crystal; space group; system; method; result; experiment
MgSe (magnesium selenide); R3m, rhombohedral; P(Se) defect (site 3 of 3), site fraction 1/12; r2SCAN; "lattice parameter a 4.193 angstrom; cell parameter along the c axis 31.04 angstrom; mean dopant-site bond length (CN = 4) 2.558 angstrom; relative change in volume per atom -0.134 %"; -
ZnCaSrP2; Cmc2_1, orthorhombic; -; HSE06; "lattice parameter a 4.156 angstrom; cell length b 16.21 angstrom; cell parameter along the c axis 6.970 angstrom; density 3.608 g/cm3; average distance from each atom to its closest neighbor 2.673 angstrom; smallest interatomic separation 2.454 angstrom"; -
RbYO2; R-3m; Ca substituting for Y, 1 in 7; PBEsol; "lattice parameter a 3.474 angstrom; cell parameter along the c axis 19.29 angstrom; mean dopant-site bond length (CN = 6) 2.393 angstrom; relative change in volume per atom 0.441 %"; -
YZr3Al8; R3m; -; r2SCAN; "lattice parameter a 5.361 angstrom; cell parameter along the c axis 26.33 angstrom"; -
Al2Ni4TiSc; P4/mmm, tetragonal; Zr(Ti) defect, site fraction 1/4; r2SCAN; "lattice parameter a 4.212 angstrom; cell parameter along the c axis 5.971 angstrom; mean dopant-site bond length (CN = 8) 2.610 angstrom; relative change in volume per atom 1.607 %"; -
ZnSnCdO3; P2_1/m, monoclinic; -; r²SCAN+D3(BJ); "lattice parameter a 5.048 angstrom; cell length b 4.324 angstrom; cell parameter along the c axis 7.491 angstrom"; -
Y2Si2O7; P21/m; -; HSE06; "lattice parameter a 5.048 angstrom; cell length b 8.065 angstrom; cell parameter along the c axis 7.346 angstrom"; a = 5.036, b = 8.065, c = 7.327 Å (single crystal, single-crystal X-ray diffraction, on the paper's own axes)
CrB-type niobium monoboride; -; Pd(Nb) defect, site fraction 1/14; r2SCAN; "lattice parameter a 3.295 angstrom; cell length b 8.780 angstrom; cell parameter along the c axis 3.145 angstrom; mean dopant-site bond length (CN = 7) 2.463 angstrom; relative change in volume per atom -0.387 %"; -
tetrataenite (FeNi); -; Pd(Fe) defect, 25% Pd substitution; PBEsol; "lattice parameter a 2.522 angstrom; cell parameter along the c axis 3.562 angstrom; mean dopant-site bond length (CN = 12) 2.521 angstrom; relative change in volume per atom 5.116 %"; -
SrIrIn4; Pmma; -; r2SCAN; "lattice parameter a 8.708 angstrom; cell length b 4.352 angstrom; cell parameter along the c axis 7.691 angstrom"; -
CsSiP2O7F; P2_1, monoclinic; Sn(P) defect (site 2 of 2), site fraction 1/8; HSE06; "lattice parameter a 4.645 angstrom; cell length b 8.092 angstrom; cell parameter along the c axis 9.890 angstrom; mean dopant-site bond length (CN = 4) 1.937 angstrom; relative change in volume per atom 2.937 %"; -
Sc3Y5As8; R-3m, rhombohedral; -; r2SCAN; "lattice parameter a 8.068 angstrom; cell parameter along the c axis 19.74 angstrom; density 5.277 g/cm3; average distance from each atom to its closest neighbor 2.825 angstrom; mean nearest-neighbour (NN) distance of arsenic for a coordination number of 6 2.852 angstrom"; -
Gd3MgO; R-3m, rhombohedral; Zn(Mg) defect, site fraction 1/6; PBEsol; "lattice parameter a 6.778 angstrom; cell parameter along the c axis 8.327 angstrom; mean dopant-site bond length (CN = 12) 3.367 angstrom; relative change in volume per atom -1.122 %"; -
GaNiCr4S8; I-4m2, tetragonal; -; PBEsol; "lattice parameter a 6.874 angstrom; cell parameter along the c axis 9.724 angstrom"; -
r-Al2Ti; -; Zr(Ti) defect, site fraction 1/8; r2SCAN; "lattice parameter a 3.973 angstrom; cell parameter along the c axis 24.33 angstrom; mean dopant-site bond length (CN = 12) 2.871 angstrom; relative change in volume per atom 1.894 %"; -
RbFr4Br5; Immm, orthorhombic; -; HSE06; "lattice parameter a 5.216 angstrom; cell length b 7.420 angstrom; cell parameter along the c axis 26.20 angstrom; density 4.510 g/cm3; average distance from each atom to its closest neighbor 3.655 angstrom; smallest interatomic separation 3.552 angstrom"; -
ZnHgMg2Te4; P-4m2, tetragonal; Cd(Zn) defect, site fraction 1/4; r2SCAN; "lattice parameter a 4.569 angstrom; cell parameter along the c axis 12.77 angstrom; mean dopant-site bond length (CN = 4) 2.845 angstrom; relative change in volume per atom 1.230 %"; -
In3Se2S; P3m1; -; r²SCAN+D3(BJ); "lattice parameter a 3.974 angstrom; cell parameter along the c axis 24.96 angstrom"; -
Hf2SrN3; C2/m, monoclinic; Cl(N) defect (4-fold site), site fraction 1/15; r2SCAN; "lattice parameter a 5.750 angstrom; cell length b 11.17 angstrom; cell parameter along the c axis 3.608 angstrom; mean dopant-site bond length (CN = 4) 2.567 angstrom; relative change in volume per atom 2.855 %"; -
MoSi2-type PdTi2; I4/mmm, tetragonal; -; r2SCAN; "lattice parameter a 3.101 angstrom; cell parameter along the c axis 9.937 angstrom; density 7.024 g/cm3; average distance from each atom to its closest neighbor 2.733 angstrom; smallest interatomic separation 2.733 angstrom"; a = 3.09, c = 10.04 Å (C11b)
Ag5Cu4; C2/m; Ni substituting for Ag (site 2 of 3), 1 in 20; r2SCAN; "lattice parameter a 4.075 angstrom; cell length b 4.052 angstrom; cell parameter along the c axis 15.95 angstrom; mean dopant-site bond length (CN = 13) 2.772 angstrom; relative change in volume per atom -1.357 %"; -
CeLi3Sb2; P-3m1, trigonal; Cd(Li) defect (7-fold site), site fraction 1/27; PBEsol; "lattice parameter a 4.543 angstrom; cell parameter along the c axis 7.259 angstrom; mean dopant-site bond length (CN = 7) 2.888 angstrom; relative change in volume per atom 0.499 %"; -
AgCuIn2Bi2; F222; -; r2SCAN; "lattice parameter a 5.623 angstrom; cell length b 9.856 angstrom; cell parameter along the c axis 10.23 angstrom"; -
La6As2P3S; P-1, triclinic; C(P) defect (site 2 of 2), site fraction 1/9; r2SCAN; "lattice parameter a 4.284 angstrom; cell length b 8.575 angstrom; cell parameter along the c axis 9.585 angstrom; mean dopant-site bond length (CN = 6) 2.846 angstrom; relative change in volume per atom -1.205 %"; -